{"compound": "layered hexagonal (held flat) Al0.83Sc0.17N with Ga on 16.7% of the cation sites", "system": "stress-free, one quasi-random Al32Sc8Ga8N48 cell", "method": "DFT-PBEsol", "unit-cell dimension a [Å]": 3.372, "c [Å]": 4.283}
{"compound": "LaRu₂P₂", "space_group": "I4/mmm, no. 139", "method": "DFT (r2SCAN)", "length of lattice vector a [Å]": 4.025, "lattice constant c [Å]": 10.989, "experimental value": "a = 4.025, c = 10.662 Å (ThCr2Si2-type tetragonal, powder X-ray diffraction)"}
{"compound": "Ga/W co-substituted anatase TiO₂ with 2 Ga and 1 W on the Ti sublattice per 16 f.u.", "system": "most stable configuration found, cell and ions fully relaxed, P-4m2 symmetry, ideal anatase axes (a ≤ b)", "method": "DFT-PBEsol", "remark": "not checked against measurements", "length of lattice vector a [Å]": 3.769, "lattice parameter b [Å]": 3.769, "lattice constant c [Å]": 9.641, "volume per formula unit [Å3]": 34.23}
{"compound": "rutile TiO₂ codoped with 1 Be_Ti and 2 Ta_Ti per 16 f.u.", "system": "lowest-energy configuration in the search, zero-stress geometry, symmetry Cm, a ≤ b along the parent rutile axes", "method": "DFT (LDA)", "remark": "not checked against measurements; the rutile cell is partly reconstructed; the rutile cell can't hold a distortion that may lower it", "length of lattice vector a [Å]": 4.564, "lattice parameter b [Å]": 4.625, "lattice constant c [Å]": 2.921, "volume per formula unit [Å3]": 30.82, "maximum deviation of the cell angles from 90° [degrees]": 0.1}